DFT results

When Pb9Cd3Se4S2Te6 (C2/m, no. 12) is calculated with PET-OMAD-S (machine-learned potential), the mean atomic volume is 28.7 Å3/atom.
When Sn at the Ir position in IrO2 (iridium oxide) (P42/mnm, no. 136) (on 1 of 8 sublattice sites) is calculated with GGA-PBE, the electronic DOS in a window of about ±0.4 eV centered on the Fermi energy is 0.448 states/eV per atom.
We ran GGA-PBE on InGaO3 (P63/mmc) and found that its lattice parameter a is 3.369 Å and its lattice constant c is 12.22 Å. In the lab, it shows a = 3.31, c = 12.039 Å (diffraction).
We ran GGA-PBEsol on the (100) face of YSc2InN4 (I-4m2, no. 119) (6.9 Å thick film) and found that its theoretical minimum direct band gap is 0.886 eV.
We ran AM05 on a neutral Al vacancy defect (site 4 of 4) in Ga2Al4PAs5 (Cm, no. 8) (simulation box of 36 atoms) (remark: doubtful) and found that its net spin magnetization integrated over the cell is 0.248 Bohr magnetons and its largest atomic spin magnetic moment is 0.040 Bohr magnetons.
We ran rev-vdW-DF2 on a nanosheet of SiC (silicon carbide) (P-6m2, no. 187) (2L) and found that its mean distance to the closest neighbouring atom is 1.787 Å, its separation of the outermost nuclei along the surface normal is 3.372 Å and its mean interlayer spacing ⟨d⟩ is 3.360 Å.
We ran GGA-PBEsol on the neutral H interstitial in ThB6 (thorium hexaboride) (Pm-3m, no. 221) (simulation box of 28 atoms) and found that its electronic DOS in a window of about ±0.4 eV centered on the Fermi energy is 0.222 states/eV per atom.
When the (0001) surface of Mn3Ir (P63/mmc) (8.1 Å film) is calculated with r²SCAN (remark: doubtful), the E_vac − E_F is 5.00 eV.
We ran GGA-PBE on the (10-10) surface of Mg2SnZn3S3Se3 (P31m) (6.0 Å film) and found that its mean distance to the closest neighbouring atom is 2.407 Å, its vertical distance between the film's topmost and bottommost nuclei is 4.980 Å and its shortest interatomic distance is 2.293 Å.
We ran HSE06@PBE on the (110) face of zinc-blende indium phosphide (12.5 Å thick film) and found that its valence band maximum below the vacuum level is 5.58 eV. Measurements on it find an ionisation energy of 5.69 eV ((110) face, photoelectric threshold).
When MgCd2ZnTe3S (P1, no. 1) is calculated with GGA-PBEsol, the density ρ is 5.112 g/cm³, the mean distance to the closest neighbouring atom is 2.523 Å, the lattice parameter a is 6.194 Å, the cell parameter along the b axis is 6.199 Å, the lattice constant c is 7.525 Å and the mean nearest-neighbour (NN) distance of tellurium for a coordination number of 4 is 2.754 Å.
When the (001) surface of Li2TiF6 (P42/mnm) (13.6 Å film) is calculated with GGA-PBE, the conduction band minimum below the vacuum level is 3.83 eV.
When a neutral Mn-on-Ta antisite in Ta2V3Mn (R-3m) (24-atom cell) is calculated with GGA-PBEsol, the average displacement of first-nearest-neighbor atoms away from the defect site is -0.015 Å and the largest host-atom relaxation distance is 0.025 Å.
We ran GGA-PBEsol on CoAu3 (Pm-3m) (remark: not the ground state) and found that its mean atomic volume is 15.6 Å3/atom.
We ran GGA-PBEsol on Fe4Ni (C2/m) and found that its electronic DOS in a window of about ±0.2 eV centered on the Fermi energy is 1.118 states/eV per atom, its spin polarization P close to the Fermi level is -17.03 % and its largest atomic spin magnetic moment is 2.401 Bohr magnetons.
We ran GGA-PBEsol on the (110) face of V (vanadium) (Im-3m, no. 229) (12.6 Å thick film) and found that its E_vac − E_F is 4.86 eV. In the lab, V (Im-3m) shows a work function of 4.11 eV (approximate, photoelectric threshold).
When Hf2Zr2CN3 (R3m, no. 160) is calculated with MACE-MPA-0 (machine-learned potential), the stiffness matrix element C44 is 168.1 GPa and the Poisson's ratio (Voigt–Reuss–Hill average) is 0.256.
We ran DFT-LDA on the (010) face of PtNiSi2 (Pmc21, no. 26) (5.8 Å thick film) (remark: doubtful: it includes the strain energy of another functional's geometry) and found that its specific surface energy is 2.58 J m⁻².
When Na8TiSn3O12 (C2) is calculated with MACE-MPA-0 (machine-learned potential), the compression modulus is 81 GPa.
We ran HSE06@PBE on the (0001) face of β-silicon nitride (7.3 Å thick film) and found that its theoretical energy gap is 3.36 eV. Experimentally, bulk Si3N4 (amorphous) has a band gap of 5.0 eV (298 K).
We ran GGA-PBEsol on a (001) film of ZrC (about 9 Å thick, with Mo for the outermost Zr) and found that its electronic DOS in a window of about ±0.2 eV centered on the Fermi energy is 0.553 states/eV per atom.
We ran GGA-PBEsol on the (111) face of alpha-aluminum (11.7 Å thick film) and found that its specific surface energy is 1.00 J m⁻². As measured, Al (fcc, Fm-3m) has a mean surface energy of 1.169 J/m² (polycrystal, ultrasonic measurement).
We ran PBE+D3(BJ) on a sheet of NbWS4 (Pm) (2 layers) and found that its E_vac − E_F is 5.92 eV.
We ran TPSS on the neutral Li interstitial in calcite-type magnesium carbonate (simulation box of 40 atoms) and found that its net spin magnetization integrated over the cell is 1 Bohr magnetons and its largest atomic spin magnetic moment is 0.374 Bohr magnetons.
We ran r²SCAN+rVV10 on a neutral Bi interstitial in half-Heusler LaPtBi (F-43m) (24-atom cell, from the pure elements) (remark: doubtful: it includes the strain energy of another functional's geometry) and found that its formation energy is 2.88 eV.
When Ca3CdC4O12 (P-1, no. 2) is calculated with r²SCAN, the theoretical energy gap is 4.79 eV.
We ran GGA-PBE on the (11-20) face of Sn2SiGe3 (P3m1, no. 156) (H-terminated 6.4 Å slab) and found that its valence band maximum below the vacuum level is 4.70 eV.
We ran r²SCAN on P at the Te position (site 1 of 3) in Cd5Hg2SeTe6 (Imm2, no. 44) (on 1 of 12 sublattice sites) and found that its lattice parameter a is 4.544 Å, its cell parameter along the b axis is 32.06 Å, its lattice constant c is 6.431 Å, its average distance from the dopant site to its 4 nearest neighbors is 2.508 Å and its change in average atomic volume is -2.556 %.
We ran PBE+D3(BJ) on HgPBr (Cm, no. 8) (remark: without LO-TO splitting) and found that its highest phonon wavenumber at q = 0 (without LO–TO splitting) is 332 1/cm.
When rhombohedral bismuth is calculated with DFT-LDA, the mean atomic volume is 33.9 Å3/atom. In experiments on it, the volume is 35.07 Å³/atom (78 K, diffraction).
When a neutral N interstitial in A15 Mo3Si (Pm-3n) (32-atom cell) is calculated with r²SCAN, the electronic DOS in a window of about ±0.4 eV centered on the Fermi energy is 0.459 states/eV per atom.
We ran HSEsol on the (100) surface of Ga3PAsSb (Imm2) (10.1 Å film) and found that its theoretical energy gap is 1.06 eV.